| Crystal | Space group | Functional | Remark | ΔH_f [eV per atom] | experimental value |
|---|---|---|---|---|---|
| VCu3 | Fm-3m | rev-vdW-DF2 | - | 0.16 | - |
| Ca2TaTiO6 | R3 | MS-PBEl | doubtful: it includes the strain energy of another functional's geometry | -2.97 | - |
| CoCu7 | Fm-3m | PET-OMat-S (machine-learned potential) | not the ground state | 0.08 | - |
| TaAu5 | Cmmm | MACE-MPA-0 (machine-learned potential) | doubtful: it relaxed to a cell whose proportions differ from the given one's by over 8% | 0.06 | - |
| ZrNbSe4 | P2/m | optPBE-vdW | doubtful: it includes the strain energy of another functional's geometry | -1.08 | - |
| PdCuIn | P-6m2 | GGA-PBEsol | - | -0.24 | - |
| YCu | Cmcm | GGA-PBEsol | - | -0.24 | YCu (Pm-3m): formation enthalpy -39 kJ/mol, or -0.2 eV/atom |
| Rh2Cu2Zn | R-3m | PET-OMat-S (machine-learned potential) | - | 0.00 | - |
| Hf4FeIr3 | I4/mmm | r2SCAN meta-GGA | doubtful | -0.81 | - |
| WSn2S5Se | Cm | r2SCAN+rVV10 | - | -0.51 | - |
| YSb2O4Cl | P4/mmm | MACE-MPA-0 (machine-learned potential) | - | -2.17 | - |
| VIr4Fe3 | I4/mmm | GGA-PBEsol | not the ground state; doubtful: it relaxed to a cell whose proportions differ from the given one's by over 8% | -0.21 | - |